First-principles data

crystal  symmetry  system  theory  remark  result  expt.
YAgSn  P63mc  (10-12) surface  DFT-r2SCAN  -  specific surface energy 1.12 J/m2  -
BaPd5  P6/mmm  interstitial H atom  DFT-PBEsol  -  E_b of one added H atom 0.44 eV; change in cell volume induced by one extra hydrogen atom 3.9 Å³; change in total magnetic moment of the cell on adding one H atom 0.00 μ_B  -
Zr2AlSi  Amm2  -  DFT-r2SCAN  -  mean atomic volume 18.8 A^3/atom  -
GaP:Zn (20% GaAs, [Zn] = 10^19.3 cm⁻³, growth temperature 1000 °C, anion share 0.48)  -  -  VASP (PBEsol with hybrid band edges)  in holes, at the solubility limit  log10 doping limit (cm⁻³) 19.63  -
(010)-oriented LaPt2Si surface  Cmcm  -  RPBE  on (010), nearest to Pt  DFT-RPBE energy of side-by-side CH4 dissociation products -0.03 eV  -
Li2GeMoO6  R3  -  r2SCAN+rVV10  -  mean atomic volume 10.1 A^3/atom  -
UCu2Sn2  P4/nmm  -  DFT-r2SCAN  -  largest local moment 2.74 μ_B; saturation magnetisation μ_0M_s 0.00 T; magnitude of the spin polarization at the Fermi level 0.0 %; E(lowest non-FM order) − E(FM) -5 meV per magnetic atom  -
K3Bi4Te8  P-3m1  -  DFT-r2SCAN  -  formation energy per atom -0.58 eV per atom  -
PdPtCu  P3m1  -  DFT-r2SCAN  -  shear modulus μ 68 GPa; elastic modulus 185 GPa  -
AlHO  I4/mmm  -  DFT-r2SCAN  -  hydrogenic donor ionization energy E_D 93.24 meV; hydrogenic donor radius 8.9 Å; ε_static (point-charge screening) 8.6  -
WO2F2  Fmm2  -  HSE06+D3  -  net magnetization 0.00 μ_B/atom  -
Ac2BiI2  P-3m1  -  vdW-DF-cx  -  net magnetization 0.00 μ_B/atom  -
brucite Mg(OH)2  P-3m1  -  DFT-r2SCAN  -  crystal density 2.42 g/cm³; cohesive energy 4.28 eV per atom  density 2.4 g/cm³ (brucite), cohesive energy 2005.9 kJ/mol (298 K)
CaCu5-type ThIr5  -  -  DFT-PBE  -  crystal density 18.44 g/cm³; decomposition energy (negative if stable) 33 meV per atom; cohesive energy 7.58 eV per atom; Fermi-level density of states 1.11 per eV per atom  -
W2CO2  P-6m2  (10-12) surface  DFT-r2SCAN  -  specific surface energy 2.91 J/m2  -
L12 TiPd3  -  -  DFT-r2SCAN  -  formation energy per atom -0.65 eV per atom  TiPd3 (P63/mmc): formation enthalpy -260 kJ/mol, or -0.674 eV per atom
ZrIr2Si2  P4/nmm  -  DFT-r2SCAN  -  mean atomic volume 15.7 A^3/atom  -
CeRh  Pm-3m  -  DFT-PBE  -  largest local moment 0.51 μ_B; saturation magnetisation μ_0M_s 0.15 T; magnitude of the spin polarization at the Fermi level 68 %; E(lowest non-FM order) − E(FM) 7 meV per magnetic atom  -
GaOBr  Pca21  -  r2SCAN+rVV10  -  net magnetization 0.00 μ_B/atom  -
Na2PbHg3Cl12  C2/m  -  HSE06+D3  -  crystal density 4.45 g/cm³  -
(110)-oriented LiZnTa4O12 surface  Cmmm  -  DFT-r2SCAN  -  specific surface energy 0.83 J/m2  -
α-SnO  P4/nmm  -  r2SCAN+rVV10  -  layer exfoliation energy 30.5 meV Å⁻²; exfoliation energy excluding the vdW contribution 13.1 meV Å⁻²  -
homoepitaxial growth of Pd on Pd(100) at 385 K with a flux of 0.5 ML s⁻¹  -  -  PBE barriers and bonds in kinetic Monte Carlo  -  decimal logarithm of the island density per square centimetre 13.02; fraction of the seed layer still exposed at 1 ML 13.8 %  -
CdTe:P (50% ZnTe, [P] = 10^17 cm⁻³, growth temperature 800 °C, anion share 0)  -  -  Ours   (r2SCAN)  -  log₁₀ of the valence-band hole concentration in cm⁻³ 17.14; supersaturation expressed as a chemical potential difference -1.18 eV  -